Computed values

SnPt2S4Se2 (P3m1)
functional: optB88-vdW
reciprocal of the direction-averaged inverse hole effective mass: 1.347 mₑ

TaNi (P4/nmm), under biaxial strain of +0.75% in the (001) plane
functional: r²SCAN
density of states within about 0.2 eV of the Fermi energy: 0.516 states/eV per atom
⟨v_F⟩: 4.627 10⁵ m/s
strain energy per atom: 1.521 meV atom⁻¹
average in-plane normal stress (+ tensile, − compressive): 2.296 GPa

MgAg2SnSe4 (I-42m)
functional: HSE
lowest optical phonon frequency at Γ (imaginary shown as negative): 38.04 1/cm

V3B2 (P4/mbm)
functional: PET-OMat-S (machine-learned potential)
mean atomic volume: 9.9 Å³/atom
experiment: volume 10.02 Å³/atom (diffraction)

Zr3Ag2AuAl3 (P-62m), in the Zr3Rh2AuAl3 lattice
functional: r²SCAN
calculated bandgap energy: 0.00 eV

FeNi7 (Fm-3m)
functional: WC
calculated bandgap energy: 0.00 eV

BaMgZnGa2 (I-4m2), ε_[110] = +1%, uniaxial
functional: HSE
density of states within about 0.2 eV of the Fermi energy: 0.389 states/eV per atom
strain energy per atom: 0.424 meV atom⁻¹
uniaxial tensile stress (negative in compression): 0.572 GPa

Cu2CdSiSe4 (I-42m)
functional: GGA-PBEsol
reciprocal of the direction-averaged inverse hole effective mass: 0.156 mₑ
VRH shear modulus G: 25.62 GPa
Hill Young's modulus E_H: 68.51 GPa
C11: 93.56 GPa
C12: 61.86 GPa